DFT results

1. monoclinic S3 Te5 Zn8 (space group Pm, no. 6): OFR2 calculated maximum bandgap in the neighbourhood of the Fermi energy 0.685 eV, calculated E_gap (HOMO-LUMO) 0.685 eV
2. monoclinic Cl7 K1 Mo2 O2 (space group C2/c, no. 15), selenium on the chlorine site (site 4 of 4), 1 in 14: HSE06 calculated maximum bandgap in the neighbourhood of the Fermi energy 2.445 eV, calculated E_gap (HOMO-LUMO) 2.445 eV, total magnetization of the cell 3 Bohr magnetons, largest local magnetic moment (spin contribution) 0.466 Bohr magnetons
3. monoclinic Ga1 In7 P8 (space group Cm, no. 8), arsenic on the phosphorus site (site 5 of 8), 1 in 16: SCAN0 calculated maximum bandgap in the neighbourhood of the Fermi energy 2.170 eV, calculated E_gap (HOMO-LUMO) 2.170 eV
4. beta-InSe (space group P63/mmc), Ta substituting for Se, 1 in 16: r2SCAN+rVV10 calculated maximum bandgap in the neighbourhood of the Fermi energy 0.288 eV, calculated E_gap (HOMO-LUMO) 0.000 eV; vs experiment: InSe (P63/mmc): band gap 1.34 eV (as the energy of the lowest free exciton, at 17 K, by optical absorption, on a single crystal)